First-principles data

| compound | space group | case | observed | functional | result |
|---|---|---|---|---|---|
| Nb2TaZrN4 | #187 | - | - | PET-MAD-S 1.6 (machine-learned potential) | bulk modulus 241 GPa |
| Ga5Cr2Nb4 | #72 | - | - | PBE | ΔEf -0.20 eV/atom |
| Al6N5P | #156 | - | - | PET-OMat-S (machine-learned potential) | ΔEf -1.17 eV/atom |
| HfNiTlF7 | #63 | - | - | r2SCAN | max. atomic spin moment ms 1.790 Bohr magnetons |
| Ge2FeVO6 | #15 | - | - | PBE+U | total magnetic moment per atom 0.00 μB/atom |
| TiZrCd2O6 | #123 | - | - | MACE-MPA-0 (machine-learned potential) | volume 13.1 Å³ per atom |
| TiTaSi2 | #65 | in the ZrTiSi2 lattice | - | PBEsol | near-Fermi-level density of states (DOS, window half-width ≈ 0.2 eV) 0.597 states/eV per atom |
| NiPd2CoGe4 | #6 | (001) biaxial strain, ε∥ = -1.5%, ε⊥ = 0 | - | r2SCAN+rVV10 | computed band-gap energy 0.00 eV |
| CdCuGe2O6 | #146 | - | - | r2SCAN+D3(BJ) | total magnetic moment per atom 0.10 μB/atom |
| Mg2AsBr | #156 | - | - | PBE+D3(BJ) | volume 25.9 Å³ per atom |
| NbHfSr2O6 | #123 | - | - | PBE | ΔEf -3.18 eV/atom |
| MnNi | #38 | at 15 GPa | - | r2SCAN+rVV10 | near-Fermi-level density of states (DOS, window half-width ≈ 0.4 eV) 0.918 states/eV per atom; max. atomic spin moment ms 2.818 Bohr magnetons |
| MgZn4O5 | I-4m2 | +3% biaxial strain in the (110) plane | - | MACE-MPA-0 (machine-learned potential) | volume 12.5 Å³ per atom |
| sodium | #229 | - | volume = 37.98 Å³/atom (78 K, diffraction) | PW91 | volume 36.6 Å³ per atom |
| PbB2VO6 | #148 | - | - | MACE-MPA-0 (machine-learned potential) | second-order elastic constant C44 30.38 GPa; νH 0.321; longitudinal sound velocity vl (polycrystalline) 5.279 km s⁻¹; polycrystalline transverse sound velocity 2.708 km s⁻¹; Debye temperature ΘD from the average sound velocity 398.9 K |
| VGeSi | #22 | (010) biaxial strain, ε = +2.4% | - | PET-OMat-S (machine-learned potential) | E(ε) − E(0) 18.15 meV per atom; mean in-plane normal stress in the tension-positive convention 8.373 GPa |